Within r2SCAN+U+rVV10, KMgVBr6 (C2/c) is found to have an average volume per atom of 30.7 Å3/atom.
Within r2SCAN, Pd3Ag (I4/mmm) is found to have an average volume per atom of 15.5 Å3/atom.
Within r2SCAN, FeGe (I4/mmm) is found to have an average volume per atom of 14.6 Å3/atom. When FeGe (P213) is measured, the volume is 12.89 Å³/atom (diffraction).
NiRe2O8·4H2O (P-1) was studied in r2SCAN+U+rVV10, where its average volume per atom equals 10.8 Å3/atom. Experiment gives it a volume of 11.75 Å³/atom (diffraction).
Within r2SCAN, BiMgTeO6 (P-31c) is found to have an average volume per atom of 12.3 Å3/atom.
SrPd9Pt3 (C2/m) was studied in r2SCAN, where its average volume per atom equals 16.8 Å3/atom.
Within r2SCAN+rVV10, EuLuCuTe3 (Cmcm) is found to have an average volume per atom of 27.9 Å3/atom.
Within r2SCAN+U+rVV10, KLiFeBr4 (I-4) is found to have an average volume per atom of 31.9 Å3/atom.
Within r2SCAN, Sc3FeCo8 (R3m) is found to have an average volume per atom of 13.1 Å3/atom.
Within r2SCAN+U, BiCr2TiO8 (Cmmm) is found to have an average volume per atom of 10.9 Å3/atom.
Tl4ZnCl6 (Cc) was studied in r2SCAN+rVV10, where its average volume per atom equals 28.6 Å3/atom.
Within r2SCAN, chalcopyrite BeGeAs2 is found to have an average volume per atom of 19.8 Å3/atom.
Within r2SCAN, Rb2PbMgF6 (Fm-3m) is found to have an average volume per atom of 17.0 Å3/atom.
BaAgSi (Immm) was studied in r2SCAN, where its average volume per atom equals 28.1 Å3/atom.
Within r2SCAN+rVV10, RbSm2Ag3Se5 (Cmcm) is found to have an average volume per atom of 26.0 Å3/atom. In experiments on RbSm2Ag3Se5 (Cmcm), the volume is 26.06 Å³/atom (diffraction).
Within r2SCAN, Sr8PdPtAu2 (P2/m) is found to have an average volume per atom of 40.0 Å3/atom.